{"compound": "AlGa₃P₂As₂(010)", "space_group": "Cm", "system": "6.0-Å-thick slab", "method": "MS2", "ionisation energy [eV]": 5.5}
{"compound": "Sb2Te3", "space_group": "R-3m", "system": "sheet, 2 layers", "method": "HSE06 hybrid DFT", "ionisation energy [eV]": 4.8}
{"compound": "SnGeSb₄Te₈", "space_group": "P2/m", "system": "2D sheet, number of layers: 1", "method": "optB86b-vdW", "ionisation energy [eV]": 4.9}
{"compound": "GeSi₃O₈(010)", "space_group": "Immm", "system": "9.0-Å-thick slab", "method": "LAK", "ionisation energy [eV]": 8.2}
{"compound": "Ga₂SeS", "space_group": "P-3m1", "system": "2D sheet, 4-layer-thick film", "method": "PBE+D3(BJ)", "ionisation energy [eV]": 5.6}
{"compound": "CdCl2", "system": "Br substituting for Cl in a sheet, 1 in 24", "method": "DFT-LDA", "ionisation energy [eV]": 8.0}
{"compound": "La₄N₂S₃(100)", "space_group": "Pnnm", "system": "10.2-Å-thick slab", "method": "GGA-PBE", "ionisation energy [eV]": 4.3}
{"compound": "SnPS3", "system": "Pb substituting for Sn in a sheet, 1 in 6", "method": "GGA-PBE", "ionisation energy [eV]": 5.8}
{"compound": "zinc-blende ZnS", "space_group": "F-43m", "system": "(110) surface, 5.7 Å film", "method": "r2SCAN meta-GGA", "ionisation energy [eV]": 6.2, "experiment": "ionisation energy 7.5 eV ((110) face, photoemission)"}
{"compound": "BiSb₃Te₆", "space_group": "Pm", "system": "2D sheet, number of layers: 1", "method": "r2SCAN+D4", "ionisation energy [eV]": 5.1}
{"compound": "SiSSe", "system": "2D sheet", "method": "GGA-PBEsol", "remark": "doubtful", "ionisation energy [eV]": 5.9}
{"compound": "Ga₂GeSiO₇(010)", "space_group": "Cm", "system": "12.4-Å-thick slab", "method": "GGA-PBE", "ionisation energy [eV]": 7.5}
{"compound": "paraguanajuatite (Bi₂Se₃)", "system": "2D sheet, 3-layer-thick film", "method": "PBEsol+D3(BJ)", "ionisation energy [eV]": 5.4}
{"compound": "ZnMgO₂(11-20)", "space_group": "P3m1", "system": "8.2-Å-thick slab", "method": "GGA-PBE", "ionisation energy [eV]": 5.6}
{"compound": "WSSe", "system": "neutral missing Se atom (VSe) (site 3 of 3) in a sheet, supercell of 27 atoms", "method": "PW91", "remark": "doubtful", "ionisation energy [eV]": 5.6}
{"compound": "As₂Te₃", "system": "2D sheet", "method": "GGA-PBEsol", "remark": "doubtful: it relaxed to a cell whose proportions differ from the given one's by over 8%", "ionisation energy [eV]": 4.5}
{"compound": "ZnMg₂O₃(100)", "space_group": "P2₁/m", "system": "5.1-Å-thick slab", "method": "r2SCAN meta-GGA", "ionisation energy [eV]": 6.6}
{"compound": "VNbO₅(100)", "space_group": "Pmn2₁", "system": "7.4-Å-thick slab", "method": "r2SCAN meta-GGA", "ionisation energy [eV]": 7.3}
{"compound": "hexagonal diamond Sn(0001)", "system": "3.9-Å-thick slab passivated with hydrogen", "method": "DFT-LDA", "ionisation energy [eV]": 5.1}
{"compound": "YAlN2", "space_group": "P3m1", "system": "(11-20) surface, 5.2 Å film", "method": "GGA-PBEsol", "ionisation energy [eV]": 3.8}
{"compound": "SnGeN2", "space_group": "Ima2", "system": "(010) surface, 7.7 Å film", "method": "optB88-vdW", "ionisation energy [eV]": 4.7}
{"compound": "α-cristobalite SiO₂(100)", "space_group": "P4₃2₁2", "system": "7.5-Å-thick slab", "method": "r2SCAN meta-GGA", "ionisation energy [eV]": 8.3, "experiment": "SiO2 (amorphous): ionisation energy 9.4 eV"}
{"compound": "CoPtOSe(11-20)", "space_group": "R3m", "system": "6.1-Å-thick slab", "method": "GGA-PBEsol", "ionisation energy [eV]": 5.0}
{"compound": "Ga2AlAs3", "space_group": "Imm2", "system": "(010) surface, 18.3 Å film", "method": "HSE06@PBE", "ionisation energy [eV]": 5.4}
{"compound": "ilmenite-type SnZnO₃(0001)", "system": "9.4-Å-thick slab", "method": "GGA-PBEsol", "ionisation energy [eV]": 7.0}
{"compound": "GeSb2Te4", "space_group": "R3m", "system": "sheet, 1 layer", "method": "rev-vdW-DF2", "remark": "doubtful", "ionisation energy [eV]": 5.3}
{"compound": "cubic SrF2", "space_group": "Fm-3m", "system": "(111) surface, 10.1 Å film", "method": "HSE06@PBE", "ionisation energy [eV]": 9.5, "experiment": "SrF2 (Fm-3m): ionisation energy 10.96 eV (printed as work function, counted from valence band top)"}
{"compound": "Ta₂O₅(010)", "space_group": "Pmmn", "system": "6.5-Å-thick slab", "method": "vdW-DF", "ionisation energy [eV]": 5.4}
{"compound": "Janus SnSSe", "space_group": "P3m1", "system": "sheet, 3 layers", "method": "PBE+D3(BJ)", "remark": "doubtful", "ionisation energy [eV]": 5.7}
{"compound": "hexagonal-diamond Ge", "space_group": "P63/mmc", "system": "(11-20) surface, 12.0 Å film, hydrogen-capped", "method": "r2SCAN meta-GGA", "ionisation energy [eV]": 4.5}
{"compound": "GaSe", "system": "neutral missing Se atom (VSe) in a sheet, supercell of 36 atoms", "method": "GGA-PBE", "ionisation energy [eV]": 5.5}
{"compound": "Bi₂Sb₂SeTe₅", "system": "neutral Bi-on-Sb antisite defect (BiSb) in a sheet, supercell of 20 atoms", "method": "GGA-PBE", "ionisation energy [eV]": 5.2}